Task: estimate the r²SCAN result for AsBa₂Bi₂Ca₂PZn₂ [Cm].
Answer: atomic volume 29.5 A^3/atom

Task: estimate the GGA-PBEsol result for trisodium antimonate [I4̄3m].
Answer: atomic volume 13.5 A^3/atom
Experiment gives Na3SbO4 (P2/c) a volume of 12.21 Å³/atom (diffraction).

Q: What does GGA-PBEsol give for CoFe4Ni3 [C2]?
A: The magnetic moment is 1.69 μB/atom.

Q: What does r²SCAN give for Al₃AsInP₂Sb [Cm]?
A: The calculated VBM–CBM gap is 1.28 eV.

Task: estimate the PET-OMat-S (machine-learned potential) result for Zr2C [P-3m1].
Answer: atomic volume 17.4 A^3/atom

Q: What does r²SCAN give for Ga₂Ni₃Zn₃ [Pmmm]?
A: The volumetric mass density is 8.585 g/cm3, the ⟨dNN⟩ is 2.511 angstrom, the lattice parameter a is 3.795 angstrom, the unit cell dimension b is 3.852 angstrom, the c is 6.770 angstrom and the Zn-site bond length averaged over the 12 nearest neighbours is 2.618 angstrom.

Task: estimate the GGA-PBEsol result for CN₄NbZr₄ [R3m] (+3.6% equibiaxial strain in (0001), other strain components zero) (remark: doubtful: the k-mesh, or the interpolation on it, may be too coarse).
Answer: DOS within ~0.2 eV of EF 0.348 states/eV per atom

Task: estimate the PET-OMat-S (machine-learned potential) result for Ga₁₂Mo [Im3̄].
Answer: atomic volume 17.6 A^3/atom

Q: What does PET-OMAD-S (machine-learned potential) give for AgSScSe [R3m]?
A: The bulk modulus is 79 GPa.

Q: What does HSE06+D3 give for carbon disulphide [P4₂/mnm] (remark: doubtful)?
A: The hole conductivity effective mass (directional harmonic mean) is 1.134 mₑ.

Q: What does GGA-PBEsol give for Ge₂W [I4/mmm]?
A: The DOS within ~0.2 eV of EF is 0.282 states/eV per atom and the Fermi velocity averaged over the Fermi surface is 4.660 10⁵ m/s.

Task: estimate the AM05 result for Cd₄HgS₆Zn [P3m1] (constrained to the Cd₄HgZnSe₆ lattice).
Answer: calculated Eg^dir 0.479 eV